Simulation summary

compound, space group, system, theory, remark, result, observed
KBrO₃, R3m, -, PET-OMat-S (machine-learned potential), -, second-order elastic constant C44 7.41 GPa; Poisson's ratio (Voigt–Reuss–Hill average) 0.232; v_L (polycrystal) 2.833 km/s; polycrystalline shear wave velocity 1.675 km/s; θ_D^el 207.2 K, -
TiS, P-6m2, -, PET-OMAD-S (machine-learned potential), -, second-order elastic constant C44 142.6 GPa; Poisson's ratio (Voigt–Reuss–Hill average) 0.193; v_L (polycrystal) 7.889 km/s; polycrystalline shear wave velocity 4.864 km/s; θ_D^el 658.2 K, -
LiAg2Al, Fm-3m, -, LDA, -, second-order elastic constant C44 67.43 GPa; Poisson's ratio (Voigt–Reuss–Hill average) 0.319; v_L (polycrystal) 4.594 km/s; polycrystalline shear wave velocity 2.368 km/s; θ_D^el 322.5 K, -
2H-CuGaO₂, P6₃/mmc, -, PET-OMAD-S (machine-learned potential), -, second-order elastic constant C44 24.09 GPa; Poisson's ratio (Voigt–Reuss–Hill average) 0.347; v_L (polycrystal) 6.130 km/s; polycrystalline shear wave velocity 2.970 km/s; θ_D^el 448.1 K, -
Na, Im-3m, at 2 GPa, GGA-PBEsol, -, second-order elastic constant C44 8.68 GPa; Poisson's ratio (Voigt–Reuss–Hill average) 0.374, "Na (Im-3m) at ambient pressure: C44 4.19 GPa (single crystal, 299 K, adiabatic), Poisson's ratio 0.34"
half-Heusler ZrCoSb, -, -, GGA-PBEsol, -, second-order elastic constant C44 72.37 GPa; Poisson's ratio (Voigt–Reuss–Hill average) 0.262; v_L (polycrystal) 5.641 km/s; polycrystalline shear wave velocity 3.205 km/s; θ_D^el 403.2 K, "longitudinal speed of sound 5.545 km/s (polycrystal, 96% dense, ultrasonic pulse-echo), transverse speed of sound 3.144 km/s (half-Heusler, ceramic), Debye temperature 392 K (polycrystal, from elastic constants, from speeds of sound)"
NbWC, P4/nmm, -, PET-MAD-S 1.6 (machine-learned potential), -, second-order elastic constant C44 114.1 GPa; Poisson's ratio (Voigt–Reuss–Hill average) 0.293; v_L (polycrystal) 6.084 km/s; polycrystalline shear wave velocity 3.293 km/s; θ_D^el 464.5 K, -
NbWMoNi, F-43m, -, GGA-PBEsol, -, second-order elastic constant C44 98.91 GPa; intraband plasma frequency ω_p (isotropic average) 4.946 eV; directionally averaged resistivity–mean free path product 7.414 10⁻¹⁶ Ω m²; Poisson's ratio (Voigt–Reuss–Hill average) 0.405, -
LiMgAgSn, F-43m, -, LDA, -, second-order elastic constant C44 50.29 GPa; Poisson's ratio (Voigt–Reuss–Hill average) 0.356, -
Pd₂GeSi, P4/mmm, -, r²SCAN, -, second-order elastic constant C44 -26.30 GPa; intraband plasma frequency ω_p (isotropic average) 6.778 eV; basal-plane Drude plasma energy ħω_p 6.774 eV; ω_p ∥ c 6.785 eV; directionally averaged resistivity–mean free path product 8.975 10⁻¹⁶ Ω m²; resistivity–mean free path product in the basal plane 9.159 10⁻¹⁶ Ω m², -
Heusler ScNi₂Sn, -, -, GGA-PBEsol, -, second-order elastic constant C44 80.80 GPa; Poisson's ratio (Voigt–Reuss–Hill average) 0.323; v_L (polycrystal) 5.280 km/s; polycrystalline shear wave velocity 2.699 km/s; θ_D^el 367.2 K, -
TaTiMo, P3m1, -, PET-OMat-S (machine-learned potential), -, second-order elastic constant C44 63.83 GPa; Poisson's ratio (Voigt–Reuss–Hill average) 0.370; v_L (polycrystal) 4.737 km/s; polycrystalline shear wave velocity 2.155 km/s; θ_D^el 281.9 K, -
KCl, -, -, LDA, -, second-order elastic constant C44 6.35 GPa; Poisson's ratio (Voigt–Reuss–Hill average) 0.294; v_L (polycrystal) 4.301 km/s; polycrystalline shear wave velocity 2.322 km/s; θ_D^el 254.7 K, "C44 6.31 GPa (NaCl type, single crystal, 298 K, adiabatic), Poisson's ratio 0.29 (rocksalt), longitudinal speed of sound 3.88 km/s (sylvite, isotropic polycrystal average), transverse speed of sound 2.187 km/s (rock salt, 295 K, Hill average from single-crystal elastic constants, ultrasonic pulse), Debye temperature 230 K (sylvite)"
Tc, Fm-3m, -, LDA, -, second-order elastic constant C44 193.9 GPa; Poisson's ratio (Voigt–Reuss–Hill average) 0.303; v_L (polycrystal) 6.920 km/s; polycrystalline shear wave velocity 3.679 km/s; θ_D^el 508.7 K, "Tc (A3, P63/mmc): Debye temperature 411 K; Tc (hcp, P63/mmc): Poisson's ratio 0.31, longitudinal speed of sound 6.22 km/s (polycrystal, 298 K), transverse speed of sound 3270 m/s, or 3.27 km/s (polycrystal, 298 K)"
TaRuN, P4/nmm, -, PET-OMAD-S (machine-learned potential), -, second-order elastic constant C44 132.0 GPa; Poisson's ratio (Voigt–Reuss–Hill average) 0.282; v_L (polycrystal) 6.036 km/s; polycrystalline shear wave velocity 3.326 km/s; θ_D^el 485.4 K, -
GaAl₃As₄, R3m, -, PET-OMAD-S (machine-learned potential), -, second-order elastic constant C44 31.77 GPa; Poisson's ratio (Voigt–Reuss–Hill average) 0.269; H_V (empirical estimate) 5.485 GPa; v_L (polycrystal) 5.302 km/s; polycrystalline shear wave velocity 2.981 km/s; θ_D^el 347.9 K, -
Be, P63/mmc, at 1.5 GPa, PET-OMAD-S (machine-learned potential), -, second-order elastic constant C44 152.8 GPa; Poisson's ratio (Voigt–Reuss–Hill average) 0.100; v_L (polycrystal) 12.67 km/s; polycrystalline shear wave velocity 8.448 km/s; θ_D^el 1391 K, "Be (P63/mmc) at ambient pressure: longitudinal speed of sound 12800 m/s (293 K), transverse speed of sound 8.88 km/s (polycrystal, 295 K), Debye temperature 980 K (calorimetric, heat capacity fit); Be (hexagonal, P63/mmc) at ambient pressure: C44 164.6 GPa (single crystal, 225 K), Poisson's ratio 0.05"
HgCdSe2, R3m, -, Stillinger-Weber (force field), -, second-order elastic constant C44 22.25 GPa; Poisson's ratio (Voigt–Reuss–Hill average) 0.298; v_L (polycrystal) 3.491 km/s; polycrystalline shear wave velocity 1.874 km/s; θ_D^el 205.4 K, -
SiGe, P-3m1, +2.4% uniaxial strain along [0001], GGA-PBEsol, -, second-order elastic constant C44 41.85 GPa; E_strain 6.602 meV/atom; axial stress under uniaxial loading (tensile positive) 4.172 GPa; Poisson's ratio (Voigt–Reuss–Hill average) 0.215; v_L (polycrystal) 6.106 km/s; polycrystalline shear wave velocity 3.678 km/s, -
V₂WCN₂, P3m1, -, PET-MAD-S 1.6 (machine-learned potential), -, second-order elastic constant C44 219.7 GPa; Poisson's ratio (Voigt–Reuss–Hill average) 0.193; v_L (polycrystal) 7.944 km/s; polycrystalline shear wave velocity 4.898 km/s; θ_D^el 766.1 K, -
face-centered cubic Zr, -, -, GGA-PBEsol, -, second-order elastic constant C44 46.89 GPa; intraband plasma frequency ω_p (isotropic average) 6.889 eV; directionally averaged resistivity–mean free path product 5.679 10⁻¹⁶ Ω m²; Poisson's ratio (Voigt–Reuss–Hill average) 0.348; v_L (polycrystal) 4.517 km/s; polycrystalline shear wave velocity 2.181 km/s, "Zr (P63/mmc): Poisson's ratio 0.35 (298 K, grade 702, commercial purity), longitudinal speed of sound 4.695 km/s (polycrystal, 298 K, ultrasonic), transverse speed of sound 2.3 km/s"
Sc₂InYN₄, R-3m, -, PET-OMAD-S (machine-learned potential), -, second-order elastic constant C44 100.6 GPa; Poisson's ratio (Voigt–Reuss–Hill average) 0.236; v_L (polycrystal) 7.452 km/s; polycrystalline shear wave velocity 4.382 km/s; θ_D^el 627.1 K, -
CaCu₂Si₂, I4/mmm, -, PET-OMAD-S (machine-learned potential), -, second-order elastic constant C44 71.31 GPa; Poisson's ratio (Voigt–Reuss–Hill average) 0.240; v_L (polycrystal) 6.121 km/s; polycrystalline shear wave velocity 3.582 km/s; θ_D^el 472.2 K, -
Ta₃TiC₂, P3m1, -, PET-OMat-S (machine-learned potential), doubtful: the cell is unstable against strain in DFT, second-order elastic constant C44 71.13 GPa; Poisson's ratio (Voigt–Reuss–Hill average) 0.295; v_L (polycrystal) 5.237 km/s; polycrystalline shear wave velocity 2.824 km/s; θ_D^el 391.7 K, -